DFT results

Crystal & Symmetry & Functional & Volume [Å³ per atom] & experimental value \\
\hline
ZnLi$_{3}$Ir$_{2}$Mg$_{2}$ & No. 21 & PET-OMAD-S (machine-learned potential) & 14.2 & - \\
In$_{4}$ScYN$_{6}$ & No. 12 & r²SCAN & 12.8 & - \\
sodium monoxide & No. 136 & HSE06 & 16.5 & Na2O (Fm-3m): volume = 14.25 Å³/atom (diffraction) \\
cadmium diiodide & No. 166 & HSE06+D3 & 37.2 & volume = 35.47 Å³/atom (diffraction) \\